SrMgZnGa2 (I-4m2), +1.5% biaxial strain in the (110) plane by HISS -> calculated VBM–CBM gap 0.00 eV
CaLuS₂ (R-3m) by SCAN -> calculated VBM–CBM gap 0.00 eV
Sc₂PdZn (Immm) by r²SCAN+SOC -> calculated VBM–CBM gap 0.00 eV
Ta3As (Pm-3n) by BEEF-vdW -> calculated VBM–CBM gap 0.00 eV
CoC₂N₂S₂ (C2/m) by DFT-r2SCAN -> calculated VBM–CBM gap 0.79 eV [lab value: band gap = 3.2 eV (powder, diffuse reflectance)]
AgCuZnSiSe4 (I-4) by SCAN+rVV10 -> calculated VBM–CBM gap 0.67 eV
CaF₂ (Pnnm) by DFT-PBEsol -> calculated VBM–CBM gap 6.84 eV [lab value: CaF2 (fluorite, Fm-3m): band gap = 12.0 eV]
GeC (P-6m2) by DFT-PBEsol -> calculated VBM–CBM gap 0.00 eV
Pb₃Hg₂Se₅ (R3m) by GW (G0W0 from r²SCAN) -> calculated VBM–CBM gap 0.94 eV
Zn₃TiRh₄ (P4/mmm) by DFT-PBEsol -> calculated VBM–CBM gap 0.00 eV
Si5C (P3m1), -1.6% biaxial strain in the (0001) plane by DFT-HSE06 -> calculated VBM–CBM gap 0.00 eV
MoPt₂Co (P4/mmm) by DFT-HSE06 -> calculated VBM–CBM gap 0.00 eV